Computed values

[HSE] NbK7As4 (Pmn21), point defect Sr_{K} (3-fold site), 1 in every 14 substituted: calculated largest energy gap near the Fermi level = 0.952 eV, calculated energy of the lowest unoccupied state relative to the highest occupied state = 0.512 eV, total spin magnetic moment of the cell = 1 Bohr magnetons, highest spin magnetic moment among all atomic sites = 0.167 Bohr magnetons; vs expt.: undoped NbK7As4 (Pmn21): band gap 1.8 eV
[HSE06+D3(BJ)] As2SSe2 (C2/m), I substituting for Se (3-fold site), 1 in 12: calculated largest energy gap near the Fermi level = 0.357 eV, calculated energy of the lowest unoccupied state relative to the highest occupied state = 0.357 eV, total spin magnetic moment of the cell = 0.996 Bohr magnetons, highest spin magnetic moment among all atomic sites = 0.158 Bohr magnetons; vs expt.: undoped As2SSe2 (amorphous): optical gap 1.62 eV (298 K, photon energy where absorption coefficient is about 8 cm-1, optical transmission)
[optB88-vdW] tetragonal barium molybdate(VI): calculated largest energy gap near the Fermi level = 4.056 eV, calculated energy of the lowest unoccupied state relative to the highest occupied state = 4.056 eV; vs expt.: optical gap 4.5 eV (scheelite, powder, ball-milled 5 h at 500 rpm, crystallite size 24 nm, UV-Vis absorption)
[DD-r2SCANH] Cu2K4AsSb (Amm2): calculated largest energy gap near the Fermi level = 2.133 eV, calculated energy of the lowest unoccupied state relative to the highest occupied state = 2.133 eV
[HSE] Sn2Pb3S3Te2 (Cm), point defect P_{S} (next to 5 Pb and 1 Sn), 1 in every 9 substituted: calculated largest energy gap near the Fermi level = 0.607 eV, calculated energy of the lowest unoccupied state relative to the highest occupied state = 0.000 eV
[TASK] Sn2Pt2S7Te (Cm), neutral S vacancy (site 5 of 5), 24-atom cell: calculated largest energy gap near the Fermi level = 0.448 eV, calculated energy of the lowest unoccupied state relative to the highest occupied state = 0.448 eV
[HSE] Pb2SeTe (P2/m) (remark: doubtful: the cells may differ in a second way, such as a distortion that only some of them made, so their differences needn't come from the stated change): calculated largest energy gap near the Fermi level = 0.832 eV; vs expt.: PbSe0.5Te0.5 (alloy, Fm-3m): band gap 0.3 eV (300 K, optical gap)
[HSE] CrPS3Te, point defect Co_{Cr} in a sheet, 1 in every 6 substituted: calculated largest energy gap near the Fermi level = 1.914 eV, calculated energy of the lowest unoccupied state relative to the highest occupied state = 1.914 eV, total spin magnetic moment of the cell = 15 Bohr magnetons, highest spin magnetic moment among all atomic sites = 3.105 Bohr magnetons
[r2SCAN-L] Pb2MgS3 (Immm): calculated largest energy gap near the Fermi level = 0.944 eV, calculated energy of the lowest unoccupied state relative to the highest occupied state = 0.944 eV
[HSE] BiScSb2Se6, neutral point defect V_{Sb} (3-fold site) in a sheet, 20-site supercell: calculated largest energy gap near the Fermi level = 1.151 eV, calculated energy of the lowest unoccupied state relative to the highest occupied state = 0.000 eV
[HSE] stannite-type SnHgCu2Te4, point defect Be_{Cu}, 1 in every 8 substituted: calculated largest energy gap near the Fermi level = 0.310 eV, calculated energy of the lowest unoccupied state relative to the highest occupied state = 0.000 eV
[HSE] V3BaO8 (P21/m), point defect Ga_{V} (site 3 of 3), 1 in every 12 substituted (remark: doubtful): calculated largest energy gap near the Fermi level = 1.644 eV
[DSH] HgAg2O4 (I41/a), point defect Zn_{Ag}, 1 in every 8 substituted: calculated largest energy gap near the Fermi level = 1.505 eV, calculated energy of the lowest unoccupied state relative to the highest occupied state = 1.505 eV, total spin magnetic moment of the cell = 1 Bohr magnetons, highest spin magnetic moment among all atomic sites = 0.261 Bohr magnetons
[r²SCAN] CdMn2Br6, neutral Br vacancy in a sheet, 36-atom cell: calculated largest energy gap near the Fermi level = 2.512 eV, calculated energy of the lowest unoccupied state relative to the highest occupied state = 0.075 eV
[HSE] HgCd4Mg2Se7 (R3m), point defect As_{Se} (site 3 of 7), 1 in every 28 substituted (remark: doubtful): calculated largest energy gap near the Fermi level = 0.883 eV, total spin magnetic moment of the cell = 0.000 Bohr magnetons, highest spin magnetic moment among all atomic sites = 0.000 Bohr magnetons
[HSE] Hg4Cd3MgTe8 (Pmm2), neutral point defect Hg_{Cd} (site 1 of 3), 32-site supercell: calculated largest energy gap near the Fermi level = 0.569 eV, calculated energy of the lowest unoccupied state relative to the highest occupied state = 0.569 eV
[HSE06+D3(BJ)] PoI4 (C2/c): calculated largest energy gap near the Fermi level = 2.317 eV, calculated energy of the lowest unoccupied state relative to the highest occupied state = 2.317 eV
[r2SCAN+rVV10] MnB2SnO6 (R-3), Ga substituting for B, 1 in 8: calculated largest energy gap near the Fermi level = 1.749 eV, calculated energy of the lowest unoccupied state relative to the highest occupied state = 1.749 eV
[r²SCAN] Al2B5N7 (C2), point defect P_{N} (site 1 of 4), with 3.57% phosphorus (remark: doubtful: the cell isn't fully relaxed): calculated largest energy gap near the Fermi level = 3.447 eV, calculated energy of the lowest unoccupied state relative to the highest occupied state = 3.447 eV
[HSE] AlSc3Y2N6 (C2), point defect Ga_{Sc} (site 2 of 3), 1 in every 9 substituted: calculated largest energy gap near the Fermi level = 1.601 eV, calculated energy of the lowest unoccupied state relative to the highest occupied state = 1.601 eV
[HSE] PdSrF5 (C2/c): calculated largest energy gap near the Fermi level = 3.003 eV, calculated energy of the lowest unoccupied state relative to the highest occupied state = 0.000 eV
[HSE] ZnCs2Po2 (C2/c), point defect Cd_{Zn}, 1 in every 6 substituted: calculated largest energy gap near the Fermi level = 2.167 eV, calculated energy of the lowest unoccupied state relative to the highest occupied state = 2.167 eV
[HSE] SrCa2N2 (P-3m1), P substituting for N, 1 in 12: calculated largest energy gap near the Fermi level = 2.541 eV, calculated energy of the lowest unoccupied state relative to the highest occupied state = 2.541 eV
[BLYP+D3] zinc-blende ZnO, point defect Br_{O}, 1 in every 16 substituted: calculated largest energy gap near the Fermi level = 0.841 eV, calculated energy of the lowest unoccupied state relative to the highest occupied state = 0.000 eV; vs expt.: undoped ZnO (zinc blende, F-43m): band gap 3.27 eV
[r²SCAN] AlRbPH (P63mc), point defect Sn_{P}, 1 in every 18 substituted (remark: doubtful): calculated largest energy gap near the Fermi level = 0.966 eV
[HSE06+D3(BJ)] Zr2Br3Cl3 (P-62m), Te substituting for Br, 1 in 9: calculated largest energy gap near the Fermi level = 0.309 eV, calculated energy of the lowest unoccupied state relative to the highest occupied state = 0.000 eV
[mBEEF] wurtzite MgTe (P63mc): calculated largest energy gap near the Fermi level = 3.441 eV, calculated energy of the lowest unoccupied state relative to the highest occupied state = 3.441 eV; vs expt.: band gap 3.49 eV (β, wurtzite, direct)
[DD-RSH-CAM] SnMnF6 (P-1): calculated largest energy gap near the Fermi level = 8.540 eV, calculated energy of the lowest unoccupied state relative to the highest occupied state = 8.540 eV, highest spin magnetic moment among all atomic sites = 4.573 Bohr magnetons
[vdW-DF3-opt2] Cd3PbSeTe3 (Pmm2): calculated largest energy gap near the Fermi level = 0.986 eV, calculated energy of the lowest unoccupied state relative to the highest occupied state = 0.986 eV
[HSE] Ga4Ag8Mg4OF27 (Pm): calculated largest energy gap near the Fermi level = 1.769 eV, calculated energy of the lowest unoccupied state relative to the highest occupied state = 1.592 eV, highest spin magnetic moment among all atomic sites = 0.454 Bohr magnetons
[MS1] ThLi2Cs2Se4 (C2/m), neutral point defect Li_{Se} (3-fold site), 27-site supercell: calculated largest energy gap near the Fermi level = 1.259 eV, calculated energy of the lowest unoccupied state relative to the highest occupied state = 0.489 eV
[MS2] Al5B2N7 (R3m), point defect Si_{B} (site 2 of 2), with 25% silicon: calculated largest energy gap near the Fermi level = 1.354 eV, calculated energy of the lowest unoccupied state relative to the highest occupied state = 0.000 eV